[PET-OMat-S (machine-learned potential)] manganese (space group Im-3m) (remark: not the ground state): mean atomic volume = 11.3 Å^3/atom [lab value: Mn (I-43m): volume = 12.21 Å³/atom (298 K, diffraction)]
[DFT-r2SCAN] CaCu5-type YCu5 (space group P6/mmm): mean atomic volume = 14.5 Å^3/atom [lab value: volume = 14.81 Å³/atom (diffraction)]
[WC] CdZnGeO4 (space group Imma) (remark: doubtful): directional harmonic mean hole mass ⟨1/m_h*⟩⁻¹ = 3.073 m_0
[RPBE] Zr2CSn MAX phase (space group P63/mmc), +1.5% biaxial strain in the (0001) plane: density of states N(E) averaged over approximately E_F ± 0.2 eV = 0.382 states/eV per atom